PbMgSeTe in R3m by DFT (LDA) (remark: doubtful: the gap is so narrow that the bands may be inverted) => hole mass (harmonic mean over directions) 0.265 m_e
MgCd3Zn2Se6 in P3m1 by SCAN => electron effective mass 0.12 m_e
ScZrTe in P4/nmm by DFT-PBEsol => density of states within about 0.2 eV of the Fermi level 0.670 states/eV per atom, elastic constant C11 105.7 GPa, elastic constant C12 111.5 GPa, elastic constant C13 63.59 GPa, elastic constant C33 168.5 GPa, elastic constant C44 30.94 GPa
wolframite-type NiMoO4 in P2/c, +1% biaxial strain in the (010) plane by MACE-MPA-0 (machine-learned potential) (remark: not the ground state) => lowest optical phonon at the zone centre (negative if imaginary) 87.11 cm⁻¹
MgZn4Se2Te3 in I-4m2 by DFT-r2SCAN => density 5.100 g/cm³, mean distance to the nearest neighbour 2.577 Å, lattice constant a 4.249 Å, lattice constant c 29.81 Å, mean distance from the Zn site to its 4 nearest neighbours 2.601 Å
cubic perovskite BaMoO3 in Pm-3m, +3.6% biaxial strain in the (001) plane by DFT-HSE06 => lowest optical phonon at the zone centre (negative if imaginary) 125.2 cm⁻¹
Hf2GaN in P63/mmc, +1% uniaxial strain parallel to [1-100] by HISS => calculated band gap 0.00 eV
SrMn2Sb2 in P-3m1, (0001)-plane biaxial strain: -1% by HISS (remark: not the ground state; doubtful: it relaxed to a cell whose proportions differ from the given one's by over 8%) => magnetic moment 2.00 μB/atom
Y2AlInO6 in Cm by DFT-HSE06 => calculated band gap 4.38 eV
Bi4Sb2S3 in P-3m1, (0001)-plane biaxial strain: +1.5% by r2SCAN+D3(BJ) => volume 28.7 Å³/atom
NaSrCaInBr6 in R3, in the unit cell of NaCaCdInBr6 by HSE03+SOC => calculated smallest direct gap 3.712 eV
SbNbO4 in Cmc21 by DFT-PBEsol (remark: without LO-TO splitting) => highest zone-center phonon 873 cm-1
InGaPoSe2 in Cc by PET-MAD-S 1.6+D3(BJ) (machine-learned potential) => lowest optical phonon at the zone centre (negative if imaginary) 28.31 cm⁻¹
anti-ThCr2Si2-type Gd2BiO2, (001)-plane biaxial strain: +1% by CHGNet 0.3.0 (machine-learned potential) => volume 21.1 Å³/atom
Ba2CuIn in Fm-3m by DFT-r2SCAN => volume 35.2 Å³/atom
Sn7C in Amm2 by LAK => density of states within about 0.2 eV of the Fermi level 0.248 states/eV per atom
VAl2 in Cmmm by PET-OMat-S (machine-learned potential) => lowest optical phonon at the zone centre (negative if imaginary) 182.1 cm⁻¹
Zn5SSe2Te2 in R3m by DFT-PBEsol => volume 19.5 Å³/atom
YMoN3 in Ama2, (010)-plane biaxial strain: -1.5% by DFT-r2SCAN => volume 14.4 Å³/atom
Ag3AuO2 in R-3m by MACE-MPA-0 (machine-learned potential) => lowest optical phonon at the zone centre (negative if imaginary) 11.86 cm⁻¹
Na4Br2IClF4 in Amm2 by r2SCAN+SOC => hole mass (harmonic mean over directions) 2.109 m_e
In5ScN6 in P31m by GW (G0W0@HSE06) => calculated band gap 1.67 eV
CrSbF6 in R-3, on the lattice of MoSbF6 by DFT-PBEsol => lowest optical phonon at the zone centre (negative if imaginary) 51.63 cm⁻¹
In7Pb2 in P-31m by DFT-PBEsol (remark: doubtful) => density of states within about 0.2 eV of the Fermi level 0.463 states/eV per atom
TiTaS3Se in P3m1, in the unit cell of HfTaS3Se by DFT (LDA) => density of states within about 0.2 eV of the Fermi level 0.457 states/eV per atom
RuGa2 in Fddd, in the unit cell of RuAl2 by DFT-HSE06 => calculated band gap 0.51 eV [experimental value: unstrained RuGa2 (Fddd): band gap = 0.36 eV (polycrystal, 95% dense, Arrhenius fit of resistivity above 500 K)]
TiNb2 in I4/mmm by DFT-HSE06 => volume 17.6 Å³/atom
germylrubidium (RbGeH3) in R3m by GW (G0W0@r2SCAN) => calculated smallest direct gap 3.325 eV
Ti4WCo5 in P4/mmm by AM05 (remark: doubtful) => magnetic moment 0.01 μB/atom
Sr2Zn3Ge in Pmm2 by r2SCAN+D3(BJ) => density of states within about 0.2 eV of the Fermi level 0.473 states/eV per atom
Pd2B in I4/mcm by MS-B86bl => volume 11.6 Å³/atom [experimental value: Pd2B (Pnnm): volume = 12.47 Å³/atom (diffraction)]
ZrTa2Nb2 in C2/m by r2SCAN+SOC => density of states within about 0.2 eV of the Fermi level 1.450 states/eV per atom